## monoclinic HfSnS4 (#10)
r2SCAN+rVV10 results
lattice constant a: 5.932 Å
lattice constant b: 3.636 Å
lattice constant c: 6.377 Å
density: 5.138 g/cm³
mean distance to the nearest neighbour: 2.546 Å
β of the conventional cell: 91.26 °

## CdCl2-type cobaltous chloride (#166)
LDA+U results
largest spin moment on one atom: 2.691 μB
experimental value: ordered moment 3 μB (for Co, by neutron diffraction)

## w-aluminium nitride
PW91 results
mean electron mass: 0.30 electron masses

## monoclinic Sc2Al3B3N8 (#6), at 8 GPa
HSE06 results
calculated smallest direct gap: 3.498 eV

## tetragonal CaPb2Zr3O9 (#99), under biaxial strain of -1.5% in the (001) plane, other dimensions fixed
PBEsol results
energy relative to the unstrained cell: 6.590 meV/atom
mean in-plane stress, positive in tension: -4.957 GPa

## Hf2S3Se, freestanding sheet, +3% in-plane uniaxial strain perpendicular to the shortest lattice vector
PBE results
electron affinity: 5.02 eV

## WCoNi2Si8 (P2/m)
MS2 results
density of states within about 0.4 eV of the Fermi level: 0.382 states/eV per atom

## orthorhombic TiTaNbN3 (#25), uniaxial strain ε = +2% along [001]
LDA results
density of states within about 0.4 eV of the Fermi level: 0.430 states/eV per atom

## orthorhombic lanthanum cobaltate (#74), ε_biax = -1.5% in the (010) plane
LDA results
density of states within about 0.2 eV of the Fermi level: 0.647 states/eV per atom
largest spin moment on one atom: 0.000 μB

## hexagonal iron monoselenide (#194), [1-100] axis strained by +1.5%, remaining dimensions unchanged
LDA results
density of states within about 0.2 eV of the Fermi level: 1.108 states/eV per atom
mean Fermi velocity: 2.617 10⁵ m/s
spin polarisation near the Fermi level: -32.61 %
largest spin moment on one atom: 1.646 μB

## monoclinic Mg5ZnO6 (#10), uniaxial strain ε = -1.2% along [001]
SevenNet-l3i5 (machine-learned potential) results
energy relative to the unstrained cell: 1.111 meV/atom
uniaxial stress, positive in tension: -3.069 GPa

## rhombohedral zinc germanium diarsenide (#160), +3.6% shear deformation between [1-100] and [0001]
PET-OMAD-S (machine-learned potential) results
energy relative to the unstrained cell: 2.288 meV/atom
shear stress: 0.902 GPa

## TaAs2 (I4/mmm)
MACE-MPA-0 (machine-learned potential) results
lowest optical phonon at the zone centre (negative if imaginary): 117.3 cm⁻¹

## monoclinic Sr2CoZn2F10 (#12)
PBE+U results
energy of formation: -3.16 eV per atom

## tetragonal ZrNiSi2 (#123)
r2SCAN results
remark: doubtful: it includes the strain energy of another functional's geometry
energy of formation: -0.43 eV per atom

## tetragonal Ni2NBr (#115)
LDA results
lowest optical phonon at the zone centre (negative if imaginary): 96.75 cm⁻¹